Simulation summary

compound, space group, case, measured, method, remark, result
InSeI, P3m1, -, InSeI (I41/a): volume = 36.45 Å³/atom (diffraction), optB88-vdW, -, average volume per atom 31.8 Å³ per atom
PdF2-type nickelous fluoride, -, -, -, PBEsol, -, total magnetic moment per atom 0.67 μ_B/atom
MnPdSeS3, Cm, +1.6% uniaxial strain along [010], -, r²SCAN+rVV10, -, largest atomic spin magnetic moment 3.228 Bohr magnetons; E_strain 1.575 meV per atom; uniaxial stress σ (positive in tension) 1.632 GPa
Mg2ZrSnN4, P2/m, -, -, SevenNet-0 (machine-learned potential), -, average volume per atom 11.7 Å³ per atom
Ga2B2N3As, Imm2, on the lattice of Al2B2N3As, -, rev-vdW-DF2, -, calculated VBM–CBM gap 1.63 eV
SbS, C2/m, -, -, LDA, -, calculated VBM–CBM gap 0.00 eV
CoRuNi4Zn2C2, I4/mmm, -, -, r2SCAN, -, electronic DOS in a window of about ±0.2 eV centered on the Fermi energy 0.509 states/eV per atom; arithmetic mean of the Voigt and Reuss shear moduli 96.90 GPa; VRH-averaged elastic modulus E 254.5 GPa; elastic tensor component C11 319.1 GPa; elastic tensor component C12 205.7 GPa; elastic tensor component C13 129.5 GPa
In4NP2As, Pm, -1% biaxial strain in the (100) plane, -, GFN1-xTB (tight binding), -, average volume per atom 24.0 Å³ per atom
C12H18Cd2Cl4N6S2, P-1, -, -, PET-OMat-S+D3(BJ) (machine-learned potential), -, E_form -0.30 eV atom⁻¹
Mg4In3Ga, P4/mmm, -, -, MS1, -, E_form -0.16 eV atom⁻¹
Cu2Al2GeO6, C2/m, -, -, PBEsol, -, E_form -1.94 eV atom⁻¹
Li2GeTe3, Imm2, -, -, r2SCAN, -, density 4.282 g/cm3; avg. NN distance rNN 2.625 Å; lattice constant a 4.290 Å; unit-cell parameter b 13.18 Å; unit-cell parameter c 6.439 Å; mean distance d_avg of the 4 nearest atoms from the Li site 2.742 Å
Sn2Te2Se, Cmc2_1, -, -, HSE06, -, calculated VBM–CBM gap 0.00 eV
defect chalcopyrite HgIn2Te4, -, -, -, SevenNet-0+D3(BJ) (machine-learned potential), -, E_form -0.26 eV atom⁻¹
Sn2CdS3, Cmmm, Cmmm order, -, OFR2, -, electronic DOS in a window of about ±0.4 eV centered on the Fermi energy 0.134 states/eV per atom
SrMg2PbTe4, P2/m, -, -, PBEsol, doubtful, mh* (harmonic average over directions) 0.337 m₀